Computed values

WTiTaSi6 (Fmm2, no. 42); r²SCAN; density of states N(E) averaged over approximately E_F ± 0.2 eV 0.245 states/eV per atom
CrFe2ZnN (P4/mmm); optB88-vdW; average volume per atom 11 Å3/atom
InScNa2Br6 (R3, no. 146); PBEsol (remark: without LO-TO splitting); top zone-centre optical mode 230 cm⁻¹
Ga4HgP4Te (R3m, no. 160), ε_biax = -2.4% in the (0001) plane; LDA; average volume per atom 21 Å3/atom
Co2Ge2STe3 (R3m, no. 160), lattice fixed to that of Sn2Ge2STe3; r²SCAN; total magnetic moment per atom 0.2 μB per atom
Al5Sb3O3 (Pmm2, no. 25); SCAN; density of states N(E) averaged over approximately E_F ± 0.4 eV 0.093 states/eV per atom
Pt2Ag3 (R-3m); PBEsol; C33 267.8 GPa; C44 35.50 GPa; isotropic Poisson ratio (VRH) 0.355; polycrystalline longitudinal elastic wave velocity v_l 4.152 km/s; transverse sound velocity v_t of the polycrystalline aggregate 1.969 km/s; Debye temperature Θ_D from the average sound velocity 263.0 K
In2N (R-3m, no. 166); SCAN+rVV10; E_form 0.2 eV atom⁻¹
CsBe4P3 (P4/mmm), at 16 GPa; HSE06; theoretical smallest valence-to-conduction band gap at the same k-point 1.056 eV
CuHgSe2 (P3m1, no. 156); HSE06; E_form -0.1 eV atom⁻¹
LaFrO2 (P63/mmc, no. 194); PBEsol; electron effective mass 0.47 m_e
Ag3Ga (Pm-3m, no. 221); PBEsol (remark: without LO-TO splitting); top zone-centre optical mode 171 cm⁻¹
CoNiS2 (P-4m2, no. 115); mBEEF; total magnetic moment per atom 0.1 μB per atom
AuCsC2 (P42/mmc, no. 131); r2SCAN+SOC; E_form 0.1 eV atom⁻¹
MgNaSb (P4/nmm, no. 129); evGW0@r2SCAN; theoretical E_g 2.0 eV
RbScO2 (R-3m, no. 166); SevenNet-l3i5 (machine-learned potential); average volume per atom 15 Å3/atom; vs observed: RbScO2 (P63/mmc): volume 14.63 Å³/atom (diffraction)
In2CoSc3 (P4/mmm, no. 123), (110)-plane biaxial strain: +2.4%, cell clamped out of plane; r²SCAN; total magnetic moment per atom 0.1 μB per atom
W2GaCuO6 (R3, no. 146), ε_biax = +0.8% in the (0001) plane; r²SCAN; theoretical E_g 0.0 eV
AuPdAgIn (Pmmm); PBEsol; transverse sound velocity v_t of the polycrystalline aggregate 1.614 km/s; Debye temperature Θ_D from the average sound velocity 211.4 K
YPt2Zn (P4/mmm); PET-OMat-S (machine-learned potential); incompressibility 124 GPa
face-centered cubic Pt, ε_biax = +1.5% in the (111) plane; PBEsol; basal-plane ρλ 3.788 10⁻¹⁶ Ω m²; product of resistivity and electron mean free path along the c direction 3.158 10⁻¹⁶ Ω m²; strain energy 6.539 meV atom⁻¹; average in-plane stress (tensile positive) 4.746 GPa
Al2PAs (P3m1, no. 156), ε_biax = -2.4% in the (0001) plane; PBEsol (remark: without LO-TO splitting); top zone-centre optical mode 434 cm⁻¹
InRe (P6/mmm, no. 191); SevenNet-0 (machine-learned potential); lowest optical phonon frequency at Γ (imaginary shown as negative) -62.98 cm⁻¹
LiRbTeBr6 (P312, no. 149); PBEsol; G_VRH 4.66 GPa; modulus of elasticity (Hill average) 12.26 GPa; C11 21.37 GPa; C12 9.44 GPa; C13 8.19 GPa
Al4P3Sb (Amm2), -3.6% uniaxial strain along [100]; PBEsol; average volume per atom 22 Å3/atom
Fe2ErSi2 (I4/mmm, no. 139), (001)-plane biaxial strain: +2%, cell clamped out of plane; r²SCAN; spin polarization P close to the Fermi level -60.11 %; maximum local spin moment 2.853 μ_B
Cd5ZnTe6 (R3, no. 146); r²SCAN (remark: doubtful); static k value 10
Ta2BaO6 (Pbam, no. 55); HSE06; average volume per atom 14 Å3/atom
Al2K2Se3S (P1, no. 1); PBEsol; electron effective mass 0.32 m_e
rhombohedral FeLaO3; LDA; density of states N(E) averaged over approximately E_F ± 0.2 eV 0.714 states/eV per atom; spin polarization P close to the Fermi level -64.37 %; maximum local spin moment 2.768 μ_B; vs observed: FeLaO3 (Pnma): ordered moment 4.65 μB (for Fe, 43 K, neutron powder diffraction)
W2BiCuO8 (P1, no. 1), ε_biax = +0.5% in the (001) plane; PBEsol; static k value 42
Al2In2PAs3 (P3m1, no. 156), ε_biax = -2.4% in the (10-10) plane; PBEsol; average volume per atom 24 Å3/atom